Compound  Space group  Case  observed  Functional  Volume [Å³/atom]
SnGeCSe  R3m, #160  -  -  GGA-PBEsol  21.4
Co4SiGe3  R3, #146  (0001)-plane biaxial strain: +2%  -  GGA-PBE  12.4
Ni3Hg2Ga  P4/mmm  -  -  MACE-MPA-0 (machine-learned potential)  14.7
Ta2N (tantalum heminitride)  R-3m, #166  -  -  LDA  13.0
MoNbS4  P-6m2, #187  (0001)-plane biaxial strain: +3%  -  GFN1-xTB (tight binding)  17.9
Pd2Si  Fm-3m  -  Pd2Si (P-62m): volume = 13.94 Å³/atom (diffraction)  PET-OMat-S (machine-learned potential)  15.6
BN (boron nitride)  F-43m, #216  -  volume = 5.91 Å³/atom (diffraction)  LDA  5.8
NbTi7C4  R3m, #160  -  -  GGA-PBE  13.5